Computed values

AK13 gives Rb2In2Se3S (space group Pm, #6) (remark: doubtful) a conduction-band effective mass of 0.57 m_0.
DFT-HSE06 gives Co6Ga5Al (space group Cmmm, #65) a density of states within about 0.4 eV of the Fermi energy of 0.339 states/eV per atom.
DFT-HSE06 predicts that a substitutional In impurity at the Ga site (site 1 of 3) in Ga3As2Sb (space group P2_1, #4) (on 1 of 12 sublattice sites) has a calculated width of the largest electronic gap close to EF of 0.769 eV and a calculated electronic gap between occupied and empty levels of 0.769 eV.
DFT-HSE06 predicts that the Ga2Al3PAs4 (11-20) surface (space group R3m, #160) (d_slab = 4.0 Å) has a calculated bandgap energy of 2.55 eV.
r2SCANh predicts that a substitutional Ru impurity at the Cu site (5-fold site) in mcbirneyite (copper(II) orthovanadate) (on 1 of 6 sublattice sites) (remark: doubtful: the cell isn't fully relaxed) has a calculated width of the largest electronic gap close to EF of 0.987 eV, a calculated electronic gap between occupied and empty levels of 0.987 eV, a total spin moment per cell of 5 μB and a largest single-site spin moment (m_max) of 0.744 μB. As measured, undoped Cu3V2O8 (P-1) has a band gap of 2.18 eV (powder, diffuse reflectance).
DFT-r2SCAN predicts that Hg2ZnSTe2 (space group I-4m2, #119) has a ΔEf of -0.31 eV per atom.
DFT-HSE06 predicts that the (001) surface of Si3C (space group Cmcm) (6.6 Å film) has a work function of 4.89 eV.
HSEsol gives a 2D sheet of Tl5InS4 (space group C2/m, #12) (2L) a VBM depth below vacuum of 4.91 eV.
DFT-PBEsol predicts that the Ga3AlP2Sb2 (11-20) surface (space group R3m, #160) (d_slab = 8.2 Å) has a surface energy of 0.55 J/m2.
HSE12s predicts that the (110) surface of Ag9Cu (space group Pmmm) (9.3 Å film) has a work function of 4.23 eV.
DFT-PBEsol predicts that the MgCdSSe (010) surface (space group Cm, #8) (d_slab = 4.2 Å) has a VBM depth below vacuum of 6.27 eV.
optPBE-vdW predicts that the Hg5Se3Te2 (100) surface (space group Imm2, #44) (d_slab = 8.9 Å) (remark: doubtful: the cells may differ in a second way, such as a distortion that only some of them made, so their differences needn't come from the stated change) has an electron affinity of 4.70 eV.
DFT-PBEsol gives the Sr2Ag2In (100) surface (space group C2/c, #15) (d_slab = 10.2 Å) a work function of 2.60 eV.
PET-MAD-S 1.6 (machine-learned potential) predicts that a substitutional Al impurity at the Ge site in Ba4Zn3Ge (space group Pmm2, #25) (on 1 of 4 sublattice sites) has an energy of substitution of 0.89 eV.
DFT-r2SCAN gives a substitutional F impurity at the O site in Fe2O3 (ferric oxide) (space group R-3c, #167) (F doping level: 16.7%) a lattice parameter a of 5.146 angstrom, a lattice constant c of 13.85 angstrom, an average distance from the impurity site to the 4 nearest atoms of 2.202 angstrom and a ΔV_atom/V_atom of 22.23 %.
vdW-DF2 gives a substitutional La impurity at the Sr site in Ba5Sr4Ca4 (space group P-1, #2) (on 1 of 8 sublattice sites) (remark: doubtful: it includes the strain energy of another functional's geometry) an energy of substitution of 0.19 eV.